Within AM05, MgPbSSe (space group P-4m2) is found to have a hole effective mass (harmonic mean over directions) of 0.522 m_e.
NaRbK2OI2 (space group I4mm) was studied in DFT-PBEsol, where its VRH shear modulus G equals 6.72 GPa, its isotropic Young's modulus in the Voigt–Reuss–Hill (VRH) scheme equals 17.55 GPa, its c11 equals 31.44 GPa, its c12 equals 6.00 GPa and its c13 equals 8.17 GPa.
Within DFT-r2SCAN, barium phosphide (BaP4) (space group P21/c) is found to have a volume of 27.8 Å³/atom.
Within DFT-PBEsol, CrB-type scandium monosilicide (space group Cmcm) is found to have a near-Fermi-level density of states (DOS, window half-width ≈ 0.2 eV) of 0.520 states/eV per atom, a mean Fermi speed of 4.217 10⁵ m/s, a direction-averaged Drude plasma frequency of 3.926 eV and a bulk resistivity × MFP, directional mean of 14.61 10⁻¹⁶ Ω m².
Within DFT-PBEsol, Ti5W3 (space group Cmmm) is found to have a calculated energy gap of 0.00 eV.
Within PET-OMAD-S (machine-learned potential), In2SbS (space group P4/mmm) is found to have a formation energy from the elements of -0.24 eV/atom.
anatase TiO2 (space group I41/amd) (-2% biaxial strain in the (100) plane) was studied in rigid-ion Morse (force field), where its strain-induced change in total energy equals 9.387 meV/atom and its average in-plane stress (tensile positive) equals -6.929 GPa.
K2GeClBr3 (space group Immm) was studied in BEEF-vdW (remark: without LO-TO splitting), where its highest optical phonon frequency at Γ equals 123 cm^-1.
Within DFT-HSE06, AlGa4BN6 (space group R3) (at a pressure of 6 GPa) is found to have a calculated energy gap of 4.30 eV.
Ac2SrS2H4 (space group I4/mmm) was studied in SOGGA, where its formation energy from the elements equals -1.24 eV/atom.
Within DFT-PBEsol, Hf2MoCu (space group P4/mmm) is found to have a c13 of 104.4 GPa, a c33 of 197.7 GPa, a c44 of 61.13 GPa, a direction-averaged Drude plasma frequency of 5.078 eV, a Drude ħω_p (ab-plane component) of 5.158 eV and a Drude plasma energy ħω_p along the c axis of 4.913 eV.
Within MS2, intermetallic Al2LaZn3 (space group P6/mmm) is found to have a near-Fermi-level density of states (DOS, window half-width ≈ 0.2 eV) of 0.491 states/eV per atom.
Within MACE-MPA-0 (machine-learned potential), KCd2InTe2Se2 (space group Fmm2) is found to have a volume of 35.5 Å³/atom.
Within DFT-PBEsol, niobium ruthenium boride (Nb2Ru6B) (space group Fm-3m) is found to have a Hill-averaged Poisson ratio of 0.284, a longitudinal sound speed in the polycrystalline material of 6.730 km s⁻¹, a polycrystalline shear wave velocity of 3.694 km s⁻¹ and a Debye temperature from elastic wave velocities of 514.9 K.
manganese platinum carbide (Mn3PtC) (space group P-4m2) was studied in DFT-HSE06 (remark: doubtful), where its volume equals 13.3 Å³/atom.
Within DFT-PBEsol, TiAgGa2 (space group P4/mmm) (remark: without LO-TO splitting) is found to have a highest optical phonon frequency at Γ of 252 cm^-1.
CdGe2ZnO4 (space group Pm) was studied in SCAN+rVV10, where its formation energy from the elements equals -1.34 eV/atom.
Within revTPSS, magnesium germanide (space group P4/nmm) is found to have a calculated energy gap of 0.00 eV. Experiment gives Mg2Ge (antifluorite, Fm-3m) a band gap of 0.54 eV (298 K).
Within HSE12, hexagonal calcium hydride (relaxed from P63/mmc) (remark: doubtful: it includes the strain energy of another functional's geometry) is found to have an energy difference ΔE with respect to the Pnma phase of 62.87 meV/atom.
Within DFT-r2SCAN, disilicon dinitride oxide (space group Cmc21) (uniaxially strained by -1% along [001]) is found to have a volume of 11.8 Å³/atom. In the lab, unstrained Si2N2O (Cmc21) shows a volume of 11.82 Å³/atom (diffraction).
AlGa6AsSb6 (space group Imm2) (uniaxially strained by +0.5% along [100]) was studied in HISS+SOC, where its calculated energy gap equals 1.17 eV.
Within M06-SX, Pb3Zr2TiO9 (space group P3m1) is found to have a calculated lowest direct band-gap energy E_dir of 4.332 eV.
Within DFT-r2SCAN, SrCa2PbTeSe3 (space group Pm) (remark: doubtful) is found to have an electron effective mass m* of 0.32 m_e.
Within HSE06+D3(BJ), MoTaSe3Te (space group P3m1) is found to have a near-Fermi-level density of states (DOS, window half-width ≈ 0.2 eV) of 0.373 states/eV per atom.
rubidium scandium oxide (RbScO2) (space group P63/mmc) (uniaxially strained by -2% along [1-100]) was studied in CAM-B3LYP, where its calculated energy gap equals 8.14 eV.
CdSbP (space group P3m1) was studied in rVV10, where its near-Fermi-level density of states (DOS, window half-width ≈ 0.2 eV) equals 0.376 states/eV per atom, its VRH shear modulus G equals 17.90 GPa, its isotropic Young's modulus in the Voigt–Reuss–Hill (VRH) scheme equals 46.55 GPa, its c11 equals 73.33 GPa, its c12 equals 17.49 GPa and its c13 equals 28.14 GPa.
wurtzite aluminum phosphide was studied in DFT-r2SCAN, where its lowest zone-centre optic mode frequency (negative when imaginary) equals 112.0 cm^-1, its orientation-averaged phonon thermal conductivity at room temperature equals 98.60 W/mK, its lattice contribution to the thermal conductivity normal to the c axis at room temperature equals 101.5 W/mK, its κL,c(300 K) equals 92.88 W/mK and its isotropic average of the lattice thermal conductivity tensor at room temperature in the absence of isotopic disorder equals 98.60 W/mK. As measured, AlP (F-43m) has a thermal conductivity of 0.9 W/(cm K) (300 K). As measured, AlP (sphalerite, F-43m) has a thermal conductivity of 92 W/(m K) (300 K). As measured, AlP (zincblende, F-43m) has a thermal conductivity of 90 W/(m K) (298 K).
Within r²SCAN+D3(BJ), wolframite-type indium niobate (at a pressure of 2 GPa) is found to have a volume of 11.9 Å³/atom. Experimentally, InNbO4 (P2/c) at ambient pressure has a volume of 11.96 Å³/atom (diffraction).
delafossite copper indium oxide (uniaxially strained by +1.5% along [11-20]) was studied in HISS, where its calculated energy gap equals 2.65 eV.
stannite HgCu2SiTe4 (space group I-42m) (ε = +1.6% along [100], all other strain components zero) was studied in PET-OMat-S (machine-learned potential), where its strain-induced change in total energy equals 1.520 meV/atom and its axial stress under uniaxial loading (tensile positive) equals 1.033 GPa.
Within DFT-PBEsol, SiGe (space group P-6m2) (sheared by +3.6% between the [0001] and [11-20] axes) is found to have a strain-induced change in total energy of 4.020 meV/atom and a σ_shear of 1.665 GPa.
Within PBEsol+DMFT, ZrTiCN (space group R3m) is found to have a highest long-lived on-site d-electron moment in the paramagnetic (PM) phase of 0.056 μB, a maximum instantaneous local moment of a d shell of 1.472 μB and a mass enhancement factor of 1.078.